DFT results

Formula; Symmetry; System; Theory; Remark; Result; experiment
cadmium tin selenide (CdSnSe2); P4mm, #99; at the lattice parameters of CdSnS2; LAK; -; "average DOS within approximately ±0.2 eV of the Fermi level 0.156 states/eV per atom; mean Fermi velocity ⟨v_F⟩ 3.387 10⁵ m/s"; -
chalcopyrite magnesium silicon nitride; -; uniaxially strained by -0.5% along [001]; PBEsol; -; volume 10.6 Å³/atom; -
scandium gallium aluminum oxide (Sc2GaAlO6); P-6m2, #187; -; PBEsol; -; Θ_D (elastic) 700.8 K; -
C1b MnNiSb; -; uniaxially strained by +1.2% along [001]; CHGNet 0.3.0 (machine-learned potential); -; "E_strained − E_unstrained 0.570 meV per atom; uniaxial stress σ (positive in tension) 0.884 GPa"; -
C2PbSi2Sn; Imm2, #44; pressurized to 3 GPa; LDA; -; average DOS within approximately ±0.2 eV of the Fermi level 0.169 states/eV per atom; -
magnesium cadmium zinc selenide (MgCdZnSe3); P3m1, #156; at the lattice parameters of MgCdZnS3; HSE06@PBE; -; computed bandgap energy 2.32 eV; -
PbPtS4; P-3m1; -; PBE+D3(BJ); -; "elastic tensor component C33 34.15 GPa; elastic tensor component C44 8.82 GPa; Poisson's ratio (Hill) 0.310"; -
RuFeS4; P2/m; -; LDA; -; lowest zone-center optical phonon frequency (negative if imaginary) 185.8 cm^-1; -
CdHg3STe3; Pmm2; -; r²SCAN; -; lowest zone-center optical phonon frequency (negative if imaginary) 15.61 cm^-1; -
ordered HfS1.5Se0.5; P3m1, #156; -; PBE; -; computed direct gap E_g,dir 1.347 eV; -
hcp magnesium metal; -; hcp (A3) input geometry; PET-OMat-S (machine-learned potential); -; "elastic tensor component C44 18.83 GPa; relative energy E_rel (reference: P63/mmc structure) -6.12 meV per atom; Poisson's ratio (Hill) 0.241; longitudinal sound speed in the polycrystalline material 5.691 km/s; v_t (polycrystal) 3.325 km/s; Θ_D (elastic) 387.9 K"; C44 16.32 GPa (hcp, single crystal, 298 K, adiabatic), Poisson's ratio 0.291 (293 K, isotropic aggregate), longitudinal speed of sound 5.77 km/s (polycrystal, 295 K), transverse speed of sound 3.05 km/s (drawn, annealed), Debye temperature 318 K (mean value)
lead magnesium sulfide (PbMgS2); R3m, #160; -; MACE-MPA-0 (machine-learned potential); -; formation energy from the elements -0.85 eV atom⁻¹; -
Mg6LuHf; P-6m2; -; PBEsol; -; formation energy from the elements 0.08 eV atom⁻¹; -
calcium silver cobalt arsenide (CaAgCoAs2); I-4m2, #119; (110) biaxial strain, ε = -2.25%; PBE; not the ground state; magnetic moment 0.22 μB/atom; -
ordered Cd0.125Zn0.875O; Amm2, #38; -; MACE-MPA-0 (machine-learned potential); -; "G_Hill 36.54 GPa; modulus of elasticity (Hill average) 99.50 GPa; Poisson's ratio (Hill) 0.362; longitudinal sound speed in the polycrystalline material 5.480 km/s; v_t (polycrystal) 2.551 km/s; Θ_D (elastic) 364.6 K"; -
vanadium selenide (V2Se5); I4/mmm, #139; -; PET-MAD-S 1.6 (machine-learned potential); -; volume 34.0 Å³/atom; -
cobalt nickel silicide (Co2NiSi6); P-3m1, #164; -; LDA; -; average DOS within approximately ±0.2 eV of the Fermi level 0.224 states/eV per atom; -
Cd3SnS4; Pm-3m; -; PET-OMAD-S (machine-learned potential); -; compression modulus 74 GPa; -
Ce3Ga; Pm-3m; at 1 GPa; PBE; -; "average DOS within approximately ±0.2 eV of the Fermi level 2.891 states/eV per atom; mean Fermi velocity ⟨v_F⟩ 1.220 10⁵ m/s"; -
I2N2Pd3Y; Cc, #9; (001) biaxial strain, ε = -4.5%; PBE; -; "maximum distance from Y to its first-shell neighbors 2.304 Å; ε_zz (z normal to the (001) plane) 3.242 %"; -
sudburyite (PdSb); P63/mmc; -; vdW-DF-cx; -; volume 20.3 Å³/atom; volume 20.10 Å³/atom (diffraction)
BiSb (bismuth antimonide); P2/c, #13; (001) biaxial strain, ε = -0.5%; PBEsol; -; "maximum distance from Sb to its first-shell neighbors 3.508 Å; ε_zz (z normal to the (001) plane) 0.046 %"; -
WTiO4; Cmmm; at 8 GPa; PET-OMat-S (machine-learned potential); doubtful: it relaxed to a cell whose proportions differ from the given one's by over 8%; volume 11.2 Å³/atom; -
yttrium nickel silicide (YNi2Si2); I4/mmm, #139; uniaxially strained by -0.8% along [100]; PET-OMat-S (machine-learned potential); -; volume 14.9 Å³/atom; unstrained YNi2Si2 (I4/mmm): volume 14.97 Å³/atom (diffraction)
GaIn2PSb2; I-4m2, #119; -; PBEsol; -; lowest zone-center optical phonon frequency (negative if imaginary) 42.78 cm^-1; -
ordered Ge0.5Si2.5N4; Pm, #6; -; PET-OMAD-S+D3(BJ) (machine-learned potential); -; volume 10.6 Å³/atom; -
BrIPb; P3m1, #156; (0001) biaxial strain, ε = -0.8%; LDA; -; "E_strained − E_unstrained 0.432 meV per atom; average in-plane stress (tensile positive) -0.257 GPa"; -
AlAs (aluminium arsenide); -; uniaxially strained by -1.2% along [001]; PBE; -; "ρ_calc 3.609 g/cm^3; mean nearest-neighbour (NN) spacing 2.479 Å; shortest As–neighbor distance in the first coordination shell 2.479 Å; maximum distance from As to its first-shell neighbors 2.479 Å; average transverse strain 0.392 %"; unstrained AlAs (F-43m): density 3.729 g/cm³ (300 K)
zinc-blende ZnS; F-43m; +1.5% shear strain between [110] and [001]; PBEsol; -; "mean nearest-neighbour (NN) spacing 2.316 Å; shortest Zn–neighbor distance in the first coordination shell 2.316 Å; maximum distance from Zn to its first-shell neighbors 2.325 Å"; -
ordered Zr0.75Hf0.25O2; P-4m2, #115; (110) biaxial strain, ε = +3%; PBEsol; -; "a-axis length 3.606 Å; cell length c 10.64 Å; ρ_calc 6.970 g/cm^3; mean nearest-neighbour (NN) spacing 2.066 Å; shortest O–neighbor distance in the first coordination shell 2.066 Å; maximum distance from O to its first-shell neighbors 2.068 Å"; -
potassium nickel indium fluoride (K2NiInF7); Ima2, #46; -; r²SCAN; -; magnetic moment 0.00 μB/atom; -
PbCdI4; P3m1; -; LDA; -; average electron effective mass 0.49 m₀; -